First-principles data

When AlPO4 (phase not stated) is measured, the optical gap is 8.1 eV. At the HSE06 level, AlPO$_4$ (space group C222$_1$) shows a theoretical electronic band gap of 7.6 eV. According to PBEsol, Li$_2$Mo$_3$Ir$_{15}$ (space group C2/m) has a theoretical electronic band gap of 0.0 eV. According to r2SCAN, of the electrons alone, at long wavelengths, KYHgTe$_3$ (space group Cmcm) has an optical birefringence of 0.485 and an index of refraction (n) of 2.688. At the PBEsol level, Li$_3$(N$_3$)Br$_2$ (space group C2/m) (compare: mixture) shows a volume V from the PBE functional revised for solids (PBEsol) of 15.43 Å³/atom and a PBEsol formation energy of -0.871 eV per atom. According to r2SCAN+D4, NbSCl$_3$ (space group Cm) has a mean atomic volume of 25 Å³/atom. According to r²SCAN, AlZrF7 (space group Cmme) (temperature: 300) has a four-phonon contribution to the total scattering rate of heat-carrying phonons at 300 K (BTE, r2SCAN) of 11 % and a r2SCAN BTE mean free path Λ$_{50}$ at 50% thermal conductivity accumulation at 300 K of 8.9 nm. According to r2SCAN+rVV10, KMo$_2$TcTe$_3$ (space group P2$_1$/m) has an E$_{form}$ of -0.5 eV per atom. At the r²SCAN level, TaO(PO$_4$) (space group Ama2) shows a high-frequency relative permittivity of 3.83, a wavenumber of the lowest optical phonon at the Γ point of 28 cm-1, a highest Γ-point phonon frequency including LO–TO splitting of 1235 cm-1 and an average polar-mode frequency ⟨ω⟩ of 262 cm-1. According to Boltzmann equation in PET-MAD, on a structure that the potential relaxed and DFT didn't, Ba$_3$OsON$_4$ (space group I4cm) (temperature: 300) has a MLIP-BTE ⟨κ$_{lat}$⟩ at 300 K of 1.52 W/(m K), a κ$_L$ along the highest-κ$_L$ direction (BTE, MLIP, 300 K) of 1.57 W/(m K), a lowest directional lattice thermal conductivity at 300 K from the Boltzmann transport equation with a machine-learning interatomic potential of 1.43 W/(m K), an anisotropy factor κ$_{lat}$(max)/κ$_{lat}$(min) at T = 300 K from the BTE with MLIP force constants of 1.10, an orientation-averaged phonon thermal conductivity at 300 K excluding phonon-isotope scattering (BTE with MLIP force constants) of 1.53 W/(m K) and an average fractional linewidth Γ/ω at T = 300 K from the phonon BTE with an ML potential of 5.8 %. According to PBEsol, HoP (space group Fm-3m) has a constant-volume pressure rise per kelvin at 300 K from DFT-PBEsol of 2.50 MPa/K. At the an independent-particle absorption spectrum (r2SCAN+rVV10, shifted to HSE06's gap) level, InSb$_2$Se$_4$Cl (space group C2/m) shows a theoretical maximum solar cell efficiency for a film 100 nm thick of 13.1 %, a double refraction for 589 nm light of 0.616, an index of refraction at 589 nm of 4.07 and a theoretical blueshift of the optical absorption onset from the electronic band gap of 0.38 eV. According to rev-vdW-DF2, LiPbO(OH) (space group P4/nmm) has a theoretical lowest direct bandgap of 2.03 eV. According to r²SCAN, AgP$_8$I (space group Pc) has an electron density-of-states effective mass of 0.42 mₑ, an electron effective mass in the lightest direction of 0.14 mₑ, a largest principal value of the conduction-band effective mass tensor of 1.03 mₑ, an energy of the next band above the CBM at the same k-point, relative to the CBM of 0.36 eV, a hole density-of-states effective mass of 1.32 mₑ and a minimum eigenvalue of the hole effective-mass tensor of 0.14 mₑ. At the r²SCAN level, Sr$_2$BiTaO$_6$ (space group P2$_1$) shows a net magnetic moment μ of 0.0 μB per atom. According to r2SCAN+rVV10, for the best-conducting or the mean polarisation, BiTaS2 (space group P-6m2) has a ħω_p of the lowest plasmon (most conductive polarisation or polarisation average) of 20.14 eV. According to r2SCAN+rVV10, In$_7$Ta$_4$F$_{24}$ (space group P$\bar{1}$) (treated as non-magnetic) has a density of 5.55 g/cm³, a cohesive energy (E$_{coh}$) of 4.92 eV per atom and a density of states at the Fermi level of 0.047 per eV per atom. According to r²SCAN, La3Sc (space group Pm-3m) has a density of 5.67 g/cm³, a cohesive energy (E$_{coh}$) of 3.91 eV per atom and a density of states at the Fermi level of 1.16 per eV per atom. According to r²SCAN, Sr$_3$BiCuSnTe$_6$ (space group P6$_3$) has a density of 5.61 g/cm³ and a cohesive energy (E$_{coh}$) of 3.35 eV per atom. According to r2SCAN+D4, Hg2SbF7 (space group P2/m) has an E$_{form}$ of -2.1 eV per atom. According to a calculation of effective masses (r2SCAN on HSE06's structure, without spin-orbit coupling), ordered Ge$_{0.75}$Si$_{0.25}$O$_2$ (space group Cmmm) has a ⟨m$_h$*⟩ of 1.39 mₑ, an electron density-of-states effective mass of 0.32 mₑ, an electron effective mass in the lightest direction of 0.28 mₑ, a largest principal value of the conduction-band effective mass tensor of 0.36 mₑ, an energy of the next band above the CBM at the same k-point, relative to the CBM of 3.02 eV and a hole density-of-states effective mass of 1.37 mₑ. According to r²SCAN, YThP$_2$ (space group R$\bar{3}$m) has a r2SCAN square-wire resistivity ρ (w = 8 nm, T = 300 K) of 36.1 uOhm cm. When Ga2Se3 (Cc) is measured, the volume is 24.56 Å³/atom (diffraction). At the r2SCAN+rVV10 level, Ga$_2$Se$_3$ (space group R3m) shows a mean atomic volume of 23 Å³/atom. At the r²SCAN level, Cs2MgHfO4 (space group I-4) shows a high-frequency relative permittivity of 3.04, a wavenumber of the lowest optical phonon at the Γ point of 51 cm-1 and a highest Γ-point phonon frequency including LO–TO splitting of 796 cm-1. According to r²SCAN, CsUO$_3$I (space group Cmcm) has a density of 5.62 g/cm³, an E$_{hull}$ (compound itself excluded from the hull) of -9 meV atom⁻¹ and a cohesive energy (E$_{coh}$) of 5.41 eV per atom. According to r²SCAN, NaTaS$_3$ (space group Cmcm) has a net magnetic moment μ of 0.0 μB per atom. At the r²SCAN level, ordered Zr$_{0.25}$Ti$_{0.75}$H (space group Cmmm) shows a density of 4.62 g/cm³, an E$_{hull}$ (compound itself excluded from the hull) of 48 meV atom⁻¹, a cohesive energy (E$_{coh}$) of 4.05 eV per atom and a density of states at the Fermi level of 0.40 per eV per atom. According to r2SCAN+rVV10, CaAl$_2$As$_2$ (space group P6$_3$/mmc) (temperature: 300, grain: 50) has a κ$_L$ along the highest-κ direction at 300 K (r2SCAN, BTE) of 13.43 W/(m K), an average lattice thermal conductivity κ$_L$ at 300 K without isotope scattering (Boltzmann transport equation, r2SCAN) of 12.32 W/(m K), a four-phonon contribution to the total scattering rate of heat-carrying phonons at 300 K (BTE, r2SCAN) of 7 %, a r2SCAN BTE mean free path Λ$_{50}$ at 50% thermal conductivity accumulation at 300 K of 55.0 nm and a fraction of lattice thermal conductivity κ$_L$ retained in 50 nm grains at 300 K in r2SCAN with van der Waals interactions of 49 %. At the r²SCAN level, SrP (space group Immm) shows an E$_{form}$ of -1.2 eV per atom. According to r²SCAN, BaHgPF (space group P4/nmm) has an E$_{form}$ of -1.9 eV per atom. According to r2SCAN+rVV10, CsPt$_4$Si$_4$ (space group I4/m) has a spectral width of the hyperbolic region of 0.00 eV, a C* of 5, a lightness in CIE L*a*b* colour space of 71, a CIELAB red–green component of 1, a colour coordinate b* of -5 and a smallest principal plasma frequency ħω_p of 2.72 eV. According to r2SCAN, for the best-conducting or the mean polarisation, Mg5CuHg3 (space group P63/mcm) has a ħω_p of the lowest plasmon (most conductive polarisation or polarisation average) of 10.64 eV. According to linear response in PBEsol, AcPbBi$_2$ (space group P4/mmm) has a λ of 0.91.